DFT results

Compound, Symmetry, System, Theory, Remark, Result, observed
monoclinic W3MoSe7Te, #8, -, rVV10, -, enthalpy of formation -0.43 eV per atom, -
monoclinic stannic chloride, #13, -, PBE0, -, calculated Eg (direct) 4.352 eV, -
hexagonal GST-147, #164, ε_biax = -1.6% in the (0001) plane, rVV10, without LO-TO splitting, maximum zone-center phonon frequency (no LO-TO splitting) 164 cm⁻¹, -
BaPbSn2O6, P4/mmm, -, HSEsol, -, calculated VBM–CBM gap 2.67 eV, -
monoclinic HfVO4, #7, -, GGA-PBE, -, largest local spin magnetic moment μ_spin 0.996 μB, -
rhombohedral potassium niobium oxide, #160, 2 GPa, GGA-PBEsol, -, cell volume per atom 12.7 Å³/atom, KNbO3 (P4mm) at ambient pressure: volume 12.98 Å³/atom (diffraction)
TiTaSi4, F222, "+4.5% uniaxial strain along [100], other dimensions held", AM05, -, DOS within ~0.2 eV of EF 0.264 states/eV per atom, -
trigonal TaNBr, #164, ε_biax = +3% in the (0001) plane, GGA-PBE, -, DOS within ~0.4 eV of EF 0.538 states/eV per atom, -
monoclinic silver diphosphide, #14, ε_biax = -2% in the (001) plane, PET-MAD-S 1.6 (machine-learned potential), -, energy relative to the unstrained structure 4.717 meV/atom; mean in-plane normal stress in the tension-positive convention -2.036 GPa, -
Ba2ZrTiO6, Fm-3m, +2% biaxial strain in the (001) plane, GGA-PBEsol, -, energy relative to the unstrained structure 11.29 meV/atom; mean in-plane normal stress in the tension-positive convention 6.417 GPa, -
Ga4TeSe2S, P3m1, -, SevenNet-l3i5+D3(BJ) (machine-learned potential), -, lowest optical-branch frequency at the BZ center (negative for an imaginary mode) 14.54 cm⁻¹, -
H2FeO2, -, "2D sheet, biaxial in-plane strain ε = -1%", HSE, -, net magnetic moment μ 0.80 μB per atom, -
trigonal CaBe2N2, #164, -, GGA-PBEsol, -, cell volume per atom 9.0 Å³/atom, CaBe2N2 (I4/mcm): volume 10.64 Å³/atom (diffraction)
tetragonal Ga2AlP3, #119, -, PET-MAD-S 1.6 (machine-learned potential), -, second-order elastic constant C44 62.99 GPa; ν (Hill average) 0.245; Vickers hardness predicted by an empirical model 7.310 GPa; polycrystalline longitudinal sound velocity 6.372 km s⁻¹; transverse acoustic velocity vT in polycrystalline form 3.703 km s⁻¹; θD from the mean sound velocity 448.2 K, -
CoAg, R-3m, "+2.25% uniaxial strain along [0001], other dimensions held", GGA-PBEsol, -, "DOS within ~0.2 eV of EF 1.112 states/eV per atom; avg. Fermi velocity vF 3.259 10⁵ m/s; spin polarization near EF -73.50 %; largest local spin magnetic moment μ_spin 1.776 μB; energy relative to the unstrained structure 4.728 meV/atom; uniaxial stress (+ tensile, − compressive) 4.979 GPa", -
monoclinic MgHg3Ge2Se8, #5, ε_biax = -0.8% in the (001) plane, GGA-PBE, doubtful, directional harmonic mean hole mass ⟨1/mh*⟩⁻¹ 0.234 m0, -